At the PBE level, HfNb₃O₈ (C2/m, monoclinic) shows a density of states within about 0.4 eV of the Fermi level of 0.552 states/eV per atom.

According to PBE, Dion–Jacobson layered perovskite CsLaNb₂O₇ (ε_[100] = -1%, uniaxial) has an electron effective mass of 0.52 electron masses.

According to PBE+D3(BJ), InGa2P3 (I-4m2) has a hole mass (harmonic mean over directions) of 0.193 m_e.

At the SevenNet-l3i5 (machine-learned potential) level, ordered Sn₀.₃₇₅Si₀.₆₂₅ (Pm, monoclinic) shows a lowest optical phonon at the zone centre (negative if imaginary) of 62.16 cm⁻¹.

At the PET-MAD-S 1.6 (machine-learned potential) level, Al₂O₈SnW (Cm, monoclinic) ([100], [010] shear strain component = +2.25%) shows an energy relative to the unstrained cell of 1.091 meV/atom and a shear stress of 1.318 GPa.

At the SevenNet-0 (machine-learned potential) level, CdO₄SnZn₂ (Pm, monoclinic) shows a formation energy of -1.23 eV per atom.

According to PBE, Ga3Al3P4As2 (Pmm2) (-1% uniaxial strain along [010]) has a computed band gap of 1.28 eV.

At the MACE-MPA-0 (machine-learned potential) level, Cd2SeTe (P-4m2) shows an energy relative to the R-3m structure of -163.8 meV/atom.

According to PW91, AgAlMo2O8 (P2) has a computed smallest direct gap of 1.055 eV.

At the PBE level, lutetium orthoaluminate (LuAlO₃) (R3̄c, rhombohedral) shows a lowest optical phonon at the zone centre (negative if imaginary) of -89.85 cm⁻¹.

At the r2SCAN level, BGaSb₂ (P4̄m2, tetragonal) shows a lowest optical phonon at the zone centre (negative if imaginary) of 71.25 cm⁻¹.

At the PET-OMat-S (machine-learned potential) level, Ge₃Hf₃N₈ (Pm, monoclinic) shows a formation energy of -0.77 eV per atom.

According to MACE-MPA-0 (machine-learned potential), TaMo5N6 (C2/m) has a bulk modulus of 402 GPa.

According to PBEsol, Cd₂O₆SSe (Pm, monoclinic) has a volume of 13.1 Å³ per atom.

At the PBE level, F₆Pb₂Sr (I4/mmm, tetragonal) shows a volume of 18.6 Å³ per atom.

At the PBE level, ordered RuGe₀.₂₅Si₀.₇₅ (R3, rhombohedral) ((112̄0) in-plane biaxial strain of +4.5%) shows a lattice constant c of 8.724 Å, a density of 8.066 g/cm³, a mean distance to the nearest neighbour of 2.412 Å, a shortest distance from Ge to its first shell of neighbours of 2.500 Å, a longest distance from Ge to its first shell of neighbours of 3.133 Å and a strain normal to the (11-20) plane of -2.915 %.

According to PET-MAD-S 1.6 (machine-learned potential), ordered Hf₀.₅Zr₀.₅N (P6̄m2, hexagonal) ((0001) in-plane biaxial strain of -1.2%) (remark: without LO-TO splitting) has a highest zone-center phonon of 659 cm⁻¹.

At the MACE-MPA-0 (machine-learned potential) level, Al₄MgO₈Zn (F4̄3m, cubic) (remark: without LO-TO splitting) shows a highest zone-center phonon of 727 cm⁻¹.

According to optB88-vdW, PdPtSe₂ (R3m, rhombohedral) has a volume of 20.6 Å³ per atom.

According to PBE, ordered Si₁.₅Ge₁.₅N₄ (R3, rhombohedral) (remark: doubtful) has a hole mass (harmonic mean over directions) of 1.520 m_e.

At the CHGNet 0.3.0 (machine-learned potential) level, ordered Cd₀.₇₅Zn₀.₂₅Se (Pm, monoclinic) (external pressure of 2 GPa) (remark: without LO-TO splitting) shows a highest zone-center phonon of 182 cm⁻¹.

According to r²SCAN+D3(BJ), tellurium(IV) oxide (TeO₂) (P4₂/mnm, tetragonal) has a bulk modulus of 166 GPa. In experiments on TeO2 (P43212), the bulk modulus is 48.7 GPa (single crystal, resonant ultrasound down to 10 K).

According to PBEsol, alpha′-CoFe has a bulk modulus of 215 GPa. In the lab, it shows a bulk modulus of 188 GPa (300 K).

At the PBE level, Ag₂GaInS₄ (I4̄, tetragonal) shows a volume of 23.6 Å³ per atom.